{"formula": "monoclinic Al3Ga2P4As", "sg": "Cm, No. 8", "case": "Pb incorporated on the Al sublattice (site 2 of 3), 1 in every 9 substituted", "xc": "vdW-DF-C09", "remark": "doubtful", "total magnetic moment per cell [μB]": 0.113, "maximum spin magnetic moment on a single atom [μB]": 0.020}
{"formula": "cubic HfV2Si", "sg": "Fm-3m, No. 225", "case": "neutral vanadium monovacancy, supercell of 32 atoms", "xc": "PBEsol", "remark": "doubtful", "mean radial displacement of the defect's first coordination shell (positive outward) [Å]": -0.088, "max. displacement of host atoms [Å]": 0.228}
{"formula": "MnO2", "sg": "P42nm", "xc": "r2SCAN", "maximum spin magnetic moment on a single atom [μB]": 2.405, "observed": "MnO2 (P42/mnm): ordered moment = 2.34 μB (for Mn)"}
{"formula": "monoclinic PtSnSe4", "sg": "P2/m, No. 10", "xc": "PBE+D3(BJ)", "remark": "doubtful", "electronic density of states near the Fermi level (within about 0.2 eV) [states/eV per atom]": 0.091}